Formula  Symmetry  System  Theory  Remark  Result  expt.
HfPtSe4  #10  (100)-plane biaxial strain: +1%  r2SCAN+D3(BJ)  -  lattice parameter a 6.012 Å; lattice parameter b 3.779 Å; unit cell dimension c 6.256 Å; crystal density 8.058 g/cm3; avg. NN distance rNN 2.570 Å; shortest Hf–X distance (X in the first shell) 2.662 Å  -
ZrFeSi  #62  -  GGA-PBE  -  lattice parameter a 6.460 Å; lattice parameter b 4.004 Å; unit cell dimension c 6.911 Å  a = 6.407 Å (Guinier powder X-ray diffraction, on the paper's own axes)
SrPbTi2O6  Pmm2  -2.25% biaxial strain in the (010) plane  GGA-PBEsol  -  lattice parameter a 3.805 Å; lattice parameter b 7.915 Å; unit cell dimension c 3.907 Å; crystal density 6.867 g/cm3; avg. NN distance rNN 2.035 Å; shortest Sr–X distance (X in the first shell) 2.655 Å  -
TiW2NbSi4  Pmm2  -  DFT-LDA  -  lattice parameter a 2.961 Å; lattice parameter b 7.729 Å; unit cell dimension c 5.095 Å; crystal density 8.841 g/cm3; avg. NN distance rNN 2.552 Å  -
GeSc2Se2Te2  #119  -  r²SCAN  -  lattice parameter a 5.777 Å; unit cell dimension c 10.99 Å; crystal density 5.213 g/cm3; avg. NN distance rNN 2.781 Å; shortest Ge–X distance (X in the first shell) 2.814 Å; longest Ge bond length in the first coordination shell 2.891 Å  -
Si2CGe  #8  (001)-plane biaxial strain: -0.5%  rVV10  -  lattice parameter a 14.88 Å; lattice parameter b 3.177 Å; unit cell dimension c 6.391 Å; crystal density 3.157 g/cm3; avg. NN distance rNN 1.976 Å; shortest Si–X distance (X in the first shell) 1.782 Å  -
β-SiBr4  -  (100)-plane biaxial strain: +1.5%  r2SCAN+D3(BJ)  -  lattice parameter a 9.999 Å; lattice parameter b 6.777 Å; unit cell dimension c 10.32 Å; crystal density 3.380 g/cm3; avg. NN distance rNN 2.194 Å; shortest Si–X distance (X in the first shell) 2.193 Å  SiBr4 (P21/c): a = 10.132, b = 6.7, c = 10.239 Å (147 K, synchrotron X-ray powder diffraction, on the paper's own axes); unstrained SiBr4 (phase not stated): density 3.292 g/cm³ (194 K, solid)
W2SSe3  #10  (001)-plane biaxial strain: -1%  PBE+D3(BJ)  -  lattice parameter a 5.565 Å; lattice parameter b 3.216 Å; unit cell dimension c 12.71 Å; crystal density 9.297 g/cm3; avg. NN distance rNN 2.465 Å; shortest S–X distance (X in the first shell) 2.399 Å  -
GaAl2BN4  Cm  -  GGA-PBE  -  lattice parameter a 10.97 Å; lattice parameter b 3.030 Å; unit cell dimension c 5.256 Å; crystal density 4.078 g/cm3; avg. NN distance rNN 1.746 Å; angle between the a and c axes of the conventional cell 117.3 °  -
W3Mo5N8  #164  uniaxial strain ∥ [1-100]: -3%  r²SCAN  -  lattice parameter a 2.792 Å; unit cell dimension c 23.11 Å; crystal density 11.94 g/cm3; avg. NN distance rNN 2.135 Å; shortest W–X distance (X in the first shell) 2.102 Å; longest W bond length in the first coordination shell 2.242 Å  -
Ruddlesden-Popper Sr2ZrO4  #139  uniaxial strain ∥ [001]: -2.4%  GGA-PBEsol  -  lattice parameter a 4.127 Å; unit cell dimension c 12.33 Å; crystal density 5.225 g/cm3; avg. NN distance rNN 2.136 Å; shortest Sr–X distance (X in the first shell) 2.313 Å; longest Sr bond length in the first coordination shell 2.313 Å  -
MgHgSeTe  #160  uniaxial strain ∥ [1-100]: -3%  GGA-PBEsol  -  lattice parameter a 4.355 Å; unit cell dimension c 21.59 Å; crystal density 5.931 g/cm3; avg. NN distance rNN 2.662 Å; shortest Mg–X distance (X in the first shell) 2.606 Å; longest Mg bond length in the first coordination shell 2.811 Å  -
ZnO  -  -  DFT-LDA  -  lattice parameter a 3.198 Å; unit cell dimension c 5.167 Å; crystal density 5.907 g/cm3; avg. NN distance rNN 1.950 Å; shortest Zn–X distance (X in the first shell) 1.950 Å; longest Zn bond length in the first coordination shell 1.956 Å  a = 3.25, c = 5.206 Å, density 5.7 g/cm³ (zincite)
PbTe  #194  (0001)-plane biaxial strain: -3%  GGA-PBE  -  lattice parameter a 4.433 Å; unit cell dimension c 8.175 Å; crystal density 7.993 g/cm3; avg. NN distance rNN 3.275 Å; shortest Pb–X distance (X in the first shell) 3.275 Å; longest Pb bond length in the first coordination shell 3.275 Å  unstrained PbTe (Fm-3m): density 8.16 g/cm³ (300 K)
Sc2AlP3  #187  pressure: 2.5 GPa  r²SCAN  -  lattice parameter a 3.650 Å; unit cell dimension c 9.309 Å; crystal density 3.244 g/cm3; avg. NN distance rNN 2.603 Å; shortest Al–X distance (X in the first shell) 2.566 Å; longest Al bond length in the first coordination shell 2.566 Å  -
TaNbMoSi6  P2  +2% uniaxial strain along [001]  GGA-PBEsol  -  lattice parameter a 4.711 Å; lattice parameter b 6.505 Å; unit cell dimension c 4.828 Å; crystal density 6.993 g/cm3; avg. NN distance rNN 2.547 Å; shortest Si–X distance (X in the first shell) 2.529 Å  -
RuIrGeSi  #99  -  GGA-PBEsol  -  lattice parameter a 2.898 Å; unit cell dimension c 6.366 Å; crystal density 12.23 g/cm3; avg. NN distance rNN 2.536 Å  -
SnSiO4  #30  -  r²SCAN  -  lattice parameter a 4.827 Å; lattice parameter b 4.479 Å; unit cell dimension c 5.447 Å; crystal density 5.944 g/cm3; avg. NN distance rNN 1.777 Å  -
Ni2GaBi  #26  uniaxial strain ∥ [001]: -2.4%  GGA-PBEsol  -  lattice parameter a 3.734 Å; lattice parameter b 6.071 Å; unit cell dimension c 5.576 Å; crystal density 10.40 g/cm3; avg. NN distance rNN 2.444 Å; shortest Bi–X distance (X in the first shell) 2.603 Å  -
Cu3Au-type Pt3In  -  (111)-plane biaxial strain: +1.6%  GGA-PBEsol  -  lattice parameter a 4.016 Å; crystal density 17.96 g/cm3; avg. NN distance rNN 2.811 Å; shortest In–X distance (X in the first shell) 2.811 Å; longest In bond length in the first coordination shell 2.868 Å; perpendicular strain ε⊥ along the (111) normal -1.477 %  unstrained Pt3In (L1_2, Pm-3m): a = 3.992 Å; unstrained Pt3In (yixunite, Pm-3m): density 18.33 g/cm³
InTaCl8  #3  -  PBE+D3(BJ)  -  lattice parameter a 5.906 Å; lattice parameter b 7.831 Å; unit cell dimension c 6.089 Å; crystal density 3.456 g/cm3; avg. NN distance rNN 2.344 Å; angle between the a and c axes of the conventional cell 98.73 °  -
Pt3TeSe5  #157  -  GGA-PBEsol  -  lattice parameter a 6.602 Å; unit cell dimension c 4.936 Å; crystal density 9.873 g/cm3; avg. NN distance rNN 2.536 Å  -
TlAsGe2N4  I-4  at 2 GPa  GGA-PBEsol  -  lattice parameter a 5.172 Å; unit cell dimension c 8.129 Å; crystal density 7.339 g/cm3; avg. NN distance rNN 1.997 Å; shortest N–X distance (X in the first shell) 1.877 Å; longest N bond length in the first coordination shell 1.885 Å  -
Sr2TiMnO6  P4/mmm  -1.6% biaxial strain in the (001) plane  GGA-PBEsol  not the ground state  lattice parameter a 3.795 Å; unit cell dimension c 7.730 Å; crystal density 5.577 g/cm3; avg. NN distance rNN 2.049 Å; shortest O–X distance (X in the first shell) 1.887 Å; longest O bond length in the first coordination shell 1.978 Å  -
Ga2TeSe  #69  (001)-plane biaxial strain: -1%  GGA-PBE  -  lattice parameter a 6.498 Å; lattice parameter b 11.22 Å; unit cell dimension c 11.50 Å; crystal density 5.484 g/cm3; avg. NN distance rNN 2.712 Å; shortest Ga–X distance (X in the first shell) 2.468 Å  -
TaInPCl  -  sheet  GGA-PBE  -  lattice parameter a 3.301 Å; avg. NN distance rNN 2.535 Å; geometric thickness (center to center of the outermost atoms) 5.930 Å; shortest P–X distance (X in the first shell) 2.463 Å; longest P bond length in the first coordination shell 2.638 Å  -
Cr2CoGa  #225  pressure: 3 GPa  GGA-PBE  -  lattice parameter a 5.874 Å; crystal density 7.625 g/cm3; avg. NN distance rNN 2.543 Å; shortest Co–X distance (X in the first shell) 2.543 Å; longest Co bond length in the first coordination shell 2.543 Å; ΔV/V -1.817 %  -
AuFeTe2  #8  -  GGA-PBEsol  -  lattice parameter a 7.280 Å; lattice parameter b 4.304 Å; unit cell dimension c 7.236 Å; crystal density 7.837 g/cm3; avg. NN distance rNN 2.536 Å; angle between the a and c axes of the conventional cell 108.3 °  -
GaAlAs2  #8  -  GGA-PBEsol  -  lattice parameter a 26.36 Å; lattice parameter b 4.027 Å; unit cell dimension c 6.959 Å; crystal density 4.450 g/cm3; avg. NN distance rNN 2.460 Å; angle between the a and c axes of the conventional cell 94.95 °  -
CaAl2Si2-type BaCd2As2  -  -  GGA-PBEsol  -  lattice parameter a 4.512 Å; unit cell dimension c 7.640 Å; crystal density 6.313 g/cm3; avg. NN distance rNN 2.843 Å  a = 4.516 Å (powder, Guinier X-ray diffraction)
Eu2MgO3  #71  -  GGA-PBEsol  -  lattice parameter a 3.282 Å; lattice parameter b 4.855 Å; unit cell dimension c 10.24 Å; crystal density 7.659 g/cm3; avg. NN distance rNN 2.283 Å; shortest Eu–X distance (X in the first shell) 2.379 Å  -
GaB2N2P  Cm  at 15 GPa  rev-vdW-DF2  -  lattice parameter a 13.18 Å; lattice parameter b 2.884 Å; unit cell dimension c 7.158 Å; crystal density 3.949 g/cm3; avg. NN distance rNN 1.533 Å; shortest Ga–X distance (X in the first shell) 1.811 Å  -